According to MS2, fcc Ca [Fm-3m, No. 225] has a volume of 42.2 Å³/atom. In the lab, it shows a volume of 43.34 Å³/atom (diffraction). At the PET-OMat-S (machine-learned potential) level, Al4PN3 [R3m] shows a shear modulus (Hill average) of 78.73 GPa, a Young's modulus (Hill average) of 199.0 GPa, an elastic constant C11 of 242.2 GPa, an elastic constant C12 of 68.11 GPa, an elastic constant C13 of 82.20 GPa and an elastic constant C33 of 330.8 GPa. According to PBEsol, tetragonal AlBP2 [P-4m2, No. 115] has a shear modulus (Hill average) of 74.96 GPa, a Young's modulus (Hill average) of 184.9 GPa, an elastic constant C11 of 224.3 GPa, an elastic constant C12 of 32.18 GPa and an elastic constant C13 of 74.12 GPa. At the r²SCAN level, hexagonal BN [P-6m2, No. 187] (remark: doubtful: the k-points may have missed a band edge, or a crossing of bands) shows an electron effective mass of 0.76 m_e.